| compound | space group | case | functional | remark | result | expt. |
|---|---|---|---|---|---|---|
| As2 B3 Ga1 Sb2 | Cm | under uniaxial strain of +2% in the [010] direction, other dimensions fixed | HSE | - | computed Eg 0.54 eV | - |
| Cd1 O3 Sr2 | I4/mmm | - | MACE-MPA-0 (machine-learned potential) | - | average volume per atom 16.3 Å³/atom | - |
| hexagonal Ga2S3 | P61 | +2% biaxial strain in the (11-20) plane | r²SCAN | - | average volume per atom 22.6 Å³/atom | unstrained Ga2S3 (Cc): volume 21.34 Å³/atom (294 K, diffraction) |
| ordered HfPtZn0.25Hg0.75 | P-1 | - | MACE-MPA-0 (machine-learned potential) | doubtful: it relaxed to a cell whose proportions differ from the given one's by over 8% | ΔEf -0.67 eV atom⁻¹ | - |
| Bi1 In1 O8 Ta2 | P-1 | biaxial ε∥ = +1.6%, (001) plane | GGA-PBEsol | without LO-TO splitting | highest optical phonon frequency at Γ 860 cm⁻¹ | - |
| Cd2 Hg1 S1 Se2 | P3m1 | - | HSE03 | - | computed Eg^dir 0.691 eV; directionally averaged hole effective mass (harmonic mean) 0.179 m_0 | - |
| Au2 C1 Ti2 | R-3m | - | DFT-LDA | - | DOS within ~0.2 eV of EF 0.484 states/eV per atom | - |
| Co1 Ge1 V1 | P63/mmc | biaxial ε∥ = -2.4%, (0001) plane | r²SCAN | - | E_strain 19.76 meV/atom; ⟨σ∥⟩ (tension positive) -10.76 GPa | - |
| Cl6 Pt1 S2 | P-1 | - | r2SCAN+D3(BJ) | - | unit-cell parameter a 4.943 Å; lattice parameter b 6.017 Å; cell length c 7.992 Å; crystal density 3.474 g cm⁻³; average distance from each atom to its closest neighbor 2.120 Å; shortest Pt–X distance (X in the first shell) 2.265 Å | a = 4.339, b = 6.821, c = 8.174 Å (on the paper's own axes) |
| Sn1 V1 | I4/mmm | - | GGA-PBEsol | - | ab-plane ρ × λ 10.49 10⁻¹⁶ Ω m²; ρλ product along [001] 56.91 10⁻¹⁶ Ω m²; ΔE relative to P6/mmm 16.90 meV/atom | - |
| Zn2C | P-3m1 | - | PET-MAD-S 1.6 (machine-learned potential) | - | wavenumber of the lowest-lying optical phonon at the Brillouin zone centre (negative if imaginary) 170.1 cm⁻¹ | - |
| InGa2AlP4 | I-4 | - | r²SCAN | - | crystal density 3.897 g cm⁻³; average distance from each atom to its closest neighbor 2.387 Å; unit-cell parameter a 5.575 Å; cell length c 11.11 Å; average distance from In to its 4 nearest neighbors 2.533 Å; average distance from Ga to its 4 nearest neighbors 2.370 Å | - |
| Zr4S2Se5Te | P3m1 | - | r2SCAN+D3(BJ) | without LO-TO splitting | highest optical phonon frequency at Γ 312 cm⁻¹ | - |
| AlInO2 | I4mm | -2% uniaxial strain along [110] | GGA-PBEsol | - | average volume per atom 14.8 Å³/atom | - |
| Co1 Ir3 Pt8 | C2/m | - | r²SCAN | doubtful | bulk modulus 283 GPa | - |
| Cl1 Cs1 O3 | R3m | - | GGA-PBEsol | - | computed Eg 5.23 eV | - |